ClPZr in Pmmn, #59 was studied in r²SCAN, where its formation energy per atom equals -1.52 eV/atom.
KLiS in P4/nmm, #129 was studied in HSE06, where its average volume per atom equals 21.5 Å^3/atom.
Within r2SCAN+rVV10, KP₂SbSe₆ in P2₁, #4 is found to have a calculated density of 4.21 g/cc, an E_hull (compound itself excluded from the hull) of -26 meV per atom and a cohesive energy per atom of 3.15 eV/atom.
Experimentally, SrNb2O6 (P21/c) has a volume of 13.18 Å³/atom (diffraction). Within r²SCAN, SrNb2O6 in C2/m is found to have an average volume per atom of 14.7 Å^3/atom.
N₃Sr₃Tc in Cmcm, #63 was studied in GGA-PBEsol, where its calculated density equals 5.28 g/cc and its total DOS at the Fermi energy equals 0.36 per eV per atom.
Cd₃O₄Sr in Cmmm, #65 was studied in r²SCAN, where its average volume per atom equals 13.9 Å^3/atom.
B₂CaO₆Si in R-3, #148 was studied in HSE06, where its average volume per atom equals 9.4 Å^3/atom.
Ti3N2 in Immm was studied in GGA-PBEsol, where its formation energy per atom equals -1.68 eV/atom.
Within r2SCAN, of the electrons alone, at long wavelengths, O₅SZr in P4/nmm, #129 is found to have a refractive index n of 1.857 and a linear birefringence of 0.249.
Within HSE06, MgS₄Sc₂ in Imma, #74 is found to have a formation energy per atom of -1.96 eV/atom.
Within r²SCAN, K₃O₄V in P2₁3, #198 is found to have a formation energy per atom of -2.37 eV/atom.
Within r²SCAN, DyS2 in P4/nmm (remark: 4f moments left out) is found to have a net spin moment of 0.00 Bohr magnetons per atom.
Within r2SCAN+rVV10, CaH₄K₂ in I4/mmm, #139 is found to have a calculated density of 1.51 g/cc, an E_hull (compound itself excluded from the hull) of 35 meV per atom and a cohesive energy per atom of 2.36 eV/atom.
YSeCl in P21/m was studied in r²SCAN, where its electronic part of the relative permittivity (ε_el) equals 4.09.
NbRbS₃ in Cmc2₁, #36 was studied in G0W0 with spin-orbit coupling, where its calculated E_gap equals 1.63 eV.
GaTc₃Th₂ in Cmcm, #63 was studied in GGA-PBEsol, where its Allen–Dynes logarithmic average frequency equals 11.8 meV, its intrinsic London penetration depth equals 87 nm, its coherence length ξ of the defect-free superconductor equals 29 nm, its superconducting gap variation over the Fermi surface equals 37 % and its electron–phonon coupling constant times mean square phonon energy equals 184 meV².
CuK₃O₈W₂ in C2/c, #15 (spin-restricted) was studied in r²SCAN, where its calculated smallest direct gap equals 3.93 eV.
Within GGA-PBEsol, CCaN₂ in R-3m, #166 is found to have a net spin moment of 0.00 Bohr magnetons per atom.
Within r2SCAN+rVV10, LiNbP₄Si₂ in P6₃/mmc, #194 is found to have an average volume per atom of 17.7 Å^3/atom.
Within r²SCAN, C₂S₂Ta₃ in P-3m1, #164 is found to have a formation energy per atom of -0.91 eV/atom.
Within HSE06, Cu₂NaNbS₄ in P-42m, #111 is found to have a calculated E_gap of 2.71 eV.
Within HSE06, CuRb₂S₄V in Fddd, #70 is found to have a calculated E_gap of 2.32 eV.
Within GGA-PBEsol, Cu₃Zr₄ in P6/mmm, #191 is found to have an Allen–Dynes logarithmic average frequency of 8.5 meV, an intrinsic London penetration depth of 81 nm, a coherence length ξ of the defect-free superconductor of 6 nm, a superconducting gap variation over the Fermi surface of 47 % and an electron–phonon coupling constant times mean square phonon energy of 283 meV².
B₂Rh₃Sc in R-3m, #166 was studied in r²SCAN, where its ω_max(Γ) without LO-TO splitting equals 630 cm⁻¹, its lowest optic-mode frequency ω_opt,min equals 56 cm⁻¹ and its vibrational frequency of scandium moving in phase with its own copies equals 167 cm⁻¹.